Computed values

Compound & Space group & System & Method & Remark & Result & experimental value \\
\hline
3R-MoS2 & R3m & - & PBE+D3(BJ) & - & density ρ 5.160 g cm⁻³; avg. NN distance r_NN 2.399 Å; lattice constant a 3.152 Å; cell length c 17.96 Å; mean bond length between the Mo site and its 6 nearest neighbours 2.399 Å & density 5.0098 g/cm³ (3R, single crystal), a = 3.164 Å (3R) \\
h-BN & P63/mmc & - & rev-vdW-DF2 & - & conduction-band effective mass 0.53 m_0 & - \\
La2TiGaS6 & Fm-3m & - & PBEsol & - & enthalpy of formation -1.36 eV/atom & - \\
Hf2Ta3C5 & R-3m & (0001)-plane biaxial strain: +2%, cell clamped out of plane & LDA & - & calculated energy band gap 0.00 eV & - \\
KF (potassium fluoride) & Fm-3m & - & r2SCAN & - & lattice constant a 5.316 Å; density ρ 2.568 g cm⁻³; avg. NN distance r_NN 2.658 Å; minimum first-shell coordination distance d_min of F 2.658 Å; d_max from F to its first coordination shell 2.658 Å & a = 5.347 Å (298 K), density 2.524 g/cm³ (NaCl structure) \\
GdFe2Ga2Al8 & Cmcm & - & PBE+U & - & calculated E_g sampled on the k-grid (possibly larger than the full-zone gap, set to 0 when less than 0.1 eV) 0.00 eV & - \\
ordered CoGe0.25Si0.75 & R3 & (0001)-plane biaxial strain: -2.25%, cell clamped out of plane & PBEsol & - & strain energy 19.62 meV/atom; half-trace of the in-plane stress tensor (compression negative) -13.54 GPa & - \\
CuCoOS & Cm & - & PET-OMat-S (machine-learned potential) & - & K_0 103 GPa & - \\
Ti3SnS8 & P-4m2 & under 20 GPa & HSE06 & doubtful: the step to a band edge, which was taken from another method's bands, may not hold here & calculated min. direct gap 0.653 eV & - \\
RuIr5 & C2/m & uniaxial strain ε = -1.2% along [001] & LDA & - & DOS near E_F (about ±0.2 eV) 0.826 states/eV per atom; strain energy 4.169 meV/atom; uniaxial stress (+ tensile, − compressive) -8.116 GPa & - \\
Cr3VSi4 & R3 & - & LAK & doubtful: it includes the strain energy of another functional's geometry & enthalpy of formation -0.01 eV/atom & - \\
PbSnSeTe & P4/mmm & - & WC & - & V/N 30.6 Å3/atom & - \\
ordered Hf0.5Zr0.5O2 & R-3m & under 3 GPa & r2SCAN & - & directionally averaged hole effective mass (harmonic mean) 0.708 m_0 & - \\
CaCuO2 & P4/mmm & biaxially strained by +1.2% in the (001) plane & MACE-MPA-0 (machine-learned potential) & - & V/N 12.3 Å3/atom & - \\
CuSnO2 & P4mm & - & LDA & - & enthalpy of formation -1.09 eV/atom & - \\
Mn2FeV2O8 & Cmce & - & PBE+U & - & V/N 12.3 Å3/atom & - \\
MgSnBi2 & R3m & - & LDA+SOC & - & DOS near E_F (about ±0.2 eV) 0.416 states/eV per atom; mean carrier speed at the Fermi energy 5.086 10⁵ m/s & - \\
diopside (calcium magnesium metasilicate) & - & uniaxial strain ε = +0.75% along [010] & rigid-ion Morse (force field) & - & V/N 11.3 Å3/atom & unstrained CaMgSi2O6 (C2/c): volume 10.96 Å³/atom (297 K, diffraction) \\
InCrO3 & Pna21 & +1.6% biaxial strain in the (100) plane & PBE & - & V/N 11.1 Å3/atom & - \\
Li4AsCl & R-3m & - & PBEsol & - & elastic modulus C33 29.40 GPa; elastic modulus C44 10.89 GPa; directionally averaged hole effective mass (harmonic mean) 0.329 m_0 & - \\
Nb2TiTaO8 & Cm & - & PET-OMat-S (machine-learned potential) & - & lowest zone-centre optic mode frequency (negative when imaginary) 102.2 cm^-1 & - \\
BaNaZn2Ge2 & P-6m2 & - & MACE-MPA-0 (machine-learned potential) & doubtful: it relaxed to a cell whose proportions differ from the given one's by over 8% & elastic modulus C44 22.83 GPa & - \\
ordered CuScS1.5Se0.5 & C2 & uniaxial strain ε = -2% along [100] & PBEsol & - & strain energy 0.737 meV/atom & - \\
Ru3Rh & P-6m2 & biaxially strained by -1.5% in the (0001) plane & r2SCAN & - & DOS near E_F (about ±0.2 eV) 0.816 states/eV per atom; mean carrier speed at the Fermi energy 5.701 10⁵ m/s; strain energy 12.40 meV/atom; half-trace of the in-plane stress tensor (compression negative) -10.58 GPa & - \\